- orthorhombic ordered Mo0.5W0.5Ge2 [Cmmm], at 9 GPa: r2SCAN meta-GGA lowest optical phonon frequency at Γ (imaginary shown as negative) 135.6 cm⁻¹
- rhombohedral LiCdSeI [R3m], constrained to the LiHgSeI lattice: evGW0@r²SCAN calculated smallest direct gap 2.786 eV
- In7P2AsSb4 [R3m]: r2SCAN meta-GGA theoretical density 5.382 g/cm³, average nearest-neighbour interatomic distance 2.678 Å, unit cell dimension a 4.462 Å, c-axis length 76.64 Å, mean In-site bond distance (CN = 4) 2.737 Å
- tetragonal SrCuAgTe2 [I-4m2]: r²SCAN0 (remark: doubtful: it includes the strain energy of another functional's geometry) ΔE_mix vs. I4/mmm SrAg2Te2 and I4/mmm SrCu2Te2 32.28 meV per atom
- chalcopyrite CuBS2, [110] axis strained uniaxially by +0.5%: r2SCAN meta-GGA calculated smallest direct gap 1.929 eV [observed: CuBS2 (I-42d): optical gap 3.61 eV (at an unstated temperature, by diffuse reflectance, on a powder)]
- orthorhombic HfCuGaAl [Pmmm]: PET-MAD-S 1.6 (machine-learned potential) Voigt–Reuss–Hill shear modulus 65.28 GPa, VRH Young's modulus 163.8 GPa, isotropic Poisson ratio (VRH) 0.255, longitudinal sound speed in the polycrystalline material 4.679 km/s, polycrystalline transverse sound velocity 2.685 km/s, Debye temperature from elastic wave velocities 355.9 K
- Rb6OTe2 [Fm-3m]: DFT (PBEsol) lowest optical phonon frequency at Γ (imaginary shown as negative) 26.84 cm⁻¹, average electronic part of the relative permittivity 4.416, static refractive index n(0) averaged over directions 2.102, birefringence n_∥ − n_⊥ relative to the optic axis 0.000
- Rb4HClBr2 [P2/m]: SCAN+rVV10 (remark: doubtful) conduction-band effective mass 0.92 m₀